Computed values

We ran r²SCAN on the tin carbide Sn7C [Pmm2, orthorhombic] (uniaxially strained by -0.75% along [001]) (remark: without LO-TO splitting) and found that its highest optical phonon frequency at Γ is 501 cm^-1.
When the Ti-Ag compound Ti3Ag [P63/mmc, hexagonal] is calculated with SCAN+rVV10, the volume per atom is 16.7 Å^3/atom. Experimentally, Ti3Ag (P4/mmm) has a volume of 17.31 Å³/atom (diffraction).
We ran PBEsol on Li4CaAs2 [R-3m] and found that its density ρ is 2.941 g cm⁻³, its average distance from each atom to its closest neighbor is 2.621 Å, its cell parameter a is 4.319 Å, its c lattice constant is 22.82 Å and its mean distance d_avg of the 10 nearest atoms from the As site is 2.784 Å.
When the magnesium tin selenide MgSnSe2 [R-3m, rhombohedral] (at 2 gigapascals) is calculated with PBEsol, the electronic density of states near the Fermi level (within about 0.2 eV) is 0.035 states/eV per atom.